Task: estimate the r2SCAN meta-GGA result for In3Se4 (space group R-3m) (spin-orbit: if heavy).
Answer: phonon-limited resistivity at 300 K along the most conductive direction (r2SCAN, with any spin-orbit correction) 70.08 μΩ·cm, resistivity along the most resistive direction divided by that along the least resistive (r²SCAN, any spin-orbit correction included) 7.52, ρph(77 K) from Ziman's resistivity formula 22.41 μΩ·cm, (1/ρ)(dρ/dT) of the phonon-limited resistivity at 300 K in r2SCAN with any SOC correction 0.340 % per K, τ_Drude (300 K, r2SCAN, SOC-corrected where applicable) 4.5 fs and Drude plasma energy at the r2SCAN level, with any correction for the spin-orbit interaction 3.31 eV

Q: What does HSE06 hybrid DFT give for ZnGeN2 (space group I-42d) (temperature: 300)?
A: The largest eigenvalue of the κl tensor at 300 K (HSE06 + BTE) is 70.51 W/m·K, the κL,avg (300 K, isotopically pure, BTE, HSE06) is 71.71 W/m·K, the fractional four-phonon scattering rate Γ4/Γ_tot of heat-carrying phonons at 300 K from the HSE06 Boltzmann transport equation (BTE) is 3.2 %, the phonon mean free path at 50% cumulative lattice thermal conductivity at 300 K (BTE, HSE06) is 309.7 nm, the κph(300 K) along a from HSE06 Boltzmann transport calculations is 62.93 W/m·K and the lattice thermal conductivity along the b axis at 300 K from the Boltzmann transport equation with HSE06 is 62.93 W/m·K.

Q: What does AMSET without the carriers' screening of phonons (r2SCAN's bands fitted to HSE06's, with spin-orbit coupling) give for Mo3Zn2O8 (space group P63mc) (temperature: 900, bands: hse06, carriers: electrons, doping: 19)?
A: The μe (AMSET, 900 K) is 0.0 cm²/Vs, the electron mobility μe at 900 K along the second-highest-mobility axis (AMSET) is 0.0 cm²/Vs, the relative contribution of polar optical phonons to electron scattering in the pure crystal at 900 K is 98 %, the polar optical phonon scattering rate of electrons in the pure crystal at 900 K is 747.9 per ps, the AMSET carrier mobility at an n-type doping level of 10¹⁹ cm⁻³ and T = 900 K is 0.0 cm²/Vs and the electron conductivity σn at 900 K (10¹⁹ electrons/cm³, AMSET) is 0.00 S/cm.

Q: What does r2SCAN meta-GGA give for Ti2GeN (space group P63/mmc)?
A: The ρ(300 K) for 8 nm × 8 nm wire (r2SCAN, SOC-corrected where applicable) is 22.9 μΩ·cm, the τ_Drude (300 K, r2SCAN, SOC-corrected where applicable) is 9.4 fs, the Ziman resistivity ρe-ph at T = 77 K (r²SCAN plus SOC correction, if any) is 2.03 μΩ·cm, the Drude plasma energy at the r2SCAN level, with any correction for the spin-orbit interaction is 5.20 eV, the temperature coefficient of the phonon-limited resistivity at 300 K is 0.416 % per K and the resistivity along the most resistive direction divided by that along the least resistive (r²SCAN, any spin-orbit correction included) is 2.73.

Task: estimate the an optimally tuned hybrid (PBE-based) result for YScO2(O2) (space group Cm).
Answer: tuned fraction of short-range exact exchange 32.5 % and second central moment of the Wannier function used in the tuning procedure 2.12 Å²

Q: What does Boltzmann equation in PET-MAD, on a structure that the potential relaxed and DFT didn't give for Tl2SiTe4 (space group P21/c) (temperature: 300)?
A: The avg. phonon linewidth/frequency (300 K, BTE, ML potential) is 11.81 %.

Q: What does DFT (PBEsol) give for the Rh2CaSi2(103) surface (space group I4/mmm)?
A: The work function Φ is 4.04 eV.

Task: estimate the r2SCAN, quasi-harmonic to first order result for Lu2ZrO5 (space group Cmcm).
Answer: αc (300 K, r²SCAN) 5.1 ppm/K

Q: What does r2SCAN+rVV10 give for pyrite-type PtSb2 (space group Pa-3)?
A: The volume is 22.7 Å³/atom.
Measurements on it find a volume of 22.28 Å³/atom (diffraction).

Q: What does HSE06 hybrid DFT give for sillenite-type TiBi12O20?
A: The computed smallest valence-to-conduction band separation at the same k-point is 4.00 eV, the computed band gap in the presence of spin-orbit coupling is 3.30 eV, the theoretical density is 8.90 g/cm^3 and the energy relative to competing phases is 0 meV atom⁻¹.
In experiments on TiBi12O20 (I23), the band gap is 3.1 eV (sillenite, single crystal) and the density is 9.1 g/cm³ (sillenite, single crystal, pycnometry).

Q: What does r2SCAN meta-GGA give for AlHfSi (space group Cmcm)?
A: The theoretical density is 7.63 g/cm^3, the energy relative to competing phases is 87 meV atom⁻¹ and the electronic density of states at the Fermi level N(EF) is 0.40 per eV per atom.

Q: What does r2SCAN+rVV10 give for Si4TeS2 (space group Pmn21)?
A: The B0 is 26 GPa.